With DFT (LDA), we obtain for trigonal S₂Ti (P3̄m1) (+2.4% [11̄00] uniaxial strain, lateral dimensions fixed) a ⟨v_F⟩ of 3.584 10⁵ m/s, a strain-induced change in total energy of 4.966 meV/atom and a σ (uniaxial, tension positive) of 3.783 GPa. With WC+SOC, we obtain for tetragonal HfN₂Nb (P4/mmm) (remark: doubtful) a ⟨v_F⟩ of 8.457 10⁵ m/s. Calculations on cubic CeSb (Fm3̄m) with DFT-PBE yield a ⟨v_F⟩ of 0.701 10⁵ m/s and a highest spin moment of any atom of 0.673 μ_B. Measurements on CeSb (Fm-3m) find an ordered moment of 2 μB (magnetically ordered phases, for Ce, quoted from earlier experiments). Calculations on full-Heusler Co₂FeIn with DFT-PBE yield a ⟨v_F⟩ of 5.090 10⁵ m/s and a highest spin moment of any atom of 2.816 μ_B. Calculations on SrPb3 (Pm-3m) (+3% biaxial strain in the (111) plane, other dimensions held) with SCAN (remark: doubtful) yield a ⟨v_F⟩ of 5.179 10⁵ m/s. With DFT-PBE, we obtain for cubic AgCu₂Sn (Fm3̄m) (+4.5% (111) biaxial strain) (remark: doubtful) a ⟨v_F⟩ of 10.42 10⁵ m/s. With DFT (LDA), we obtain for cubic BiMg₃ (Pm3̄m) (remark: doubtful) a ⟨v_F⟩ of 10.28 10⁵ m/s, a VRH shear modulus G of 16.10 GPa, a Hill Young's modulus E_H of 43.43 GPa, an elastic stiffness coefficient c44 of 19.55 GPa, a Poisson's ratio (Hill) of 0.348 and an aggregate compressional wave velocity V_P of 3.699 km/s. Calculations on rhombohedral BiGeMgP (R3m) (under 4 GPa) with revPBE yield a ⟨v_F⟩ of 8.511 10⁵ m/s. Calculations on NiCu3 (Pmmm) (on the lattice of PtCu3) with DFT-PBE yield a ⟨v_F⟩ of 4.445 10⁵ m/s. Calculations on hexagonal ordered Cd₀.₅Hg₀.₅Te (P6̄m2) (under 0.5 GPa) with DFT-PBE yield a ⟨v_F⟩ of 2.816 10⁵ m/s. With r2SCAN+D3(BJ), we obtain for tetragonal AuF (I4/mmm) a ⟨v_F⟩ of 1.921 10⁵ m/s. Calculations on orthorhombic ordered HfGa₀.₅Al₀.₅ (Cmmm) (+2% (010) biaxial strain) with DFT (r2SCAN) (remark: doubtful) yield a ⟨v_F⟩ of 4.597 10⁵ m/s. With DFT (LDA), we obtain for tetragonal CdSe₂Sn (P4mm) a ⟨v_F⟩ of 4.305 10⁵ m/s. Calculations on tetragonal Cu₂Ni (I4/mmm) with rev-vdW-DF2 yield a ⟨v_F⟩ of 4.587 10⁵ m/s. Calculations on tetragonal AgCu₂Pt (P4/mmm) with revPBE (remark: doubtful) yield a ⟨v_F⟩ of 8.340 10⁵ m/s. Calculations on FeCoAgPb (F-43m) (at 6 GPa) with DFT-PBEsol yield a ⟨v_F⟩ of 3.440 10⁵ m/s and a highest spin moment of any atom of 2.815 μ_B. With rSCAN, we obtain for simple cubic Sb a ⟨v_F⟩ of 16.09 10⁵ m/s. With SCAN, we obtain for hexagonal C₂TiW (P6̄m2) a ⟨v_F⟩ of 6.336 10⁵ m/s. Calculations on NiAs-type NiTe (-0.5% (0001) biaxial strain) with DFT (LDA) (remark: doubtful) yield a ⟨v_F⟩ of 4.830 10⁵ m/s. Calculations on hexagonal NZr (P6₃/mmc) (+3% biaxial strain in (0001), no Poisson relaxation) with DFT (LDA) (remark: doubtful) yield a ⟨v_F⟩ of 4.621 10⁵ m/s. Calculations on δ-NTa with DFT (LDA) yield a ⟨v_F⟩ of 10.58 10⁵ m/s. Calculations on hexagonal CdTe (P6₃/mmc) with DFT-PBE yield a ⟨v_F⟩ of 4.469 10⁵ m/s. Calculations on orthorhombic ordered TaSi₀.₅Ge₀.₅ (Pmmm) with DFT-PBE (remark: doubtful) yield a ⟨v_F⟩ of 7.160 10⁵ m/s. Calculations on trigonal AuInSe₂ (P3m1) with DFT-PBEsol (remark: doubtful) yield a ⟨v_F⟩ of 3.717 10⁵ m/s. With DFT-PBE, we obtain for tetragonal FPSnZn (P4/mmm) (remark: doubtful) a ⟨v_F⟩ of 8.080 10⁵ m/s. With PBE+D3(BJ), we obtain for CuSe3 (P4/mmm) a ⟨v_F⟩ of 11.69 10⁵ m/s. With DFT-PBE, we obtain for trigonal ClHg₂P (P3m1) (remark: doubtful) a ⟨v_F⟩ of 3.775 10⁵ m/s. Calculations on hexagonal HfN (P6₃/mmc) with DFT-PBE (remark: doubtful: the k-mesh, or the interpolation on it, may be too coarse) yield a ⟨v_F⟩ of 4.839 10⁵ m/s. Calculations on hexagonal CuNi (P6̄m2) (under 2.5 GPa) with DFT (r2SCAN) yield a ⟨v_F⟩ of 3.725 10⁵ m/s. With WC, we obtain for cubic BiSi₃ (Im3̄m) (+2% biaxial strain in (001), no Poisson relaxation) (remark: doubtful) a ⟨v_F⟩ of 8.830 10⁵ m/s. With DFT-PBE, we obtain for PtNiS2 (Pmmm) (remark: doubtful) a ⟨v_F⟩ of 2.459 10⁵ m/s. With rSCAN, we obtain for cubic AlMg₂Tl (F4̄3m) (remark: doubtful) a ⟨v_F⟩ of 8.977 10⁵ m/s.